First-principles data

compound; symmetry; system; method; remark; result; lab value
orthorhombic ZrGe (zirconium monogermanide); Cmcm; -; DFT (PBE); -; E_form -0.81 eV/atom; -
trigonal CuGaO2 (copper gallium oxide); P3m1; at 4 GPa; PBEsol+U; -; "mean density of states in a window of roughly ±0.2 eV centred on EF 0.252 states/eV per atom; mean magnitude of the group velocity on the Fermi surface 1.540 10⁵ m/s; spin polarization P close to the Fermi level -37.57 %; highest spin magnetic moment among all atomic sites 0.078 Bohr magnetons"; -
trigonal Ru2PtNi intermetallic; P3m1; -; SevenNet-0 (machine-learned potential); -; E_form 0.07 eV/atom; -
trigonal rubidium iridium fluoride (Rb2IrF6); P-3m1; -; r2SCAN meta-GGA; -; V/N 16.3 Å^3/atom; volume 16.45 Å³/atom (296 K, diffraction)
LiAgTa2O6; R32; -; DFT (PBE); -; V/N 11.8 Å^3/atom; -
hexagonal aluminum zinc tin oxide (Al2ZnSnO6); P-6m2; -; MACE-MPA-0 (machine-learned potential); -; E_form -1.95 eV/atom; -
orthorhombic K1 S1 Se1 Ti1; Pmm2; -; DFT (PBEsol); doubtful: it includes the strain energy of another functional's geometry; E_form -1.04 eV/atom; -
rhombohedral indium aluminum oxide (InAl3O6); R3; +1.5% biaxial strain in the (11-20) plane; HSE06@PBE; -; theoretical bandgap energy 5.27 eV; -